DFT results

## ZrFe6Ge6 [P6/mmm, No. 191]
r²SCAN results
largest atomic moment: 2.54 μB
magnetisation: 0.00 T
size of the spin polarisation at Fermi level: 0.00 %
lead of parallel spins over the best other order: -33 meV per magnetic atom
experiment: ordered moment = 1.96 μB (for Fe, 2 K, powder neutron diffraction)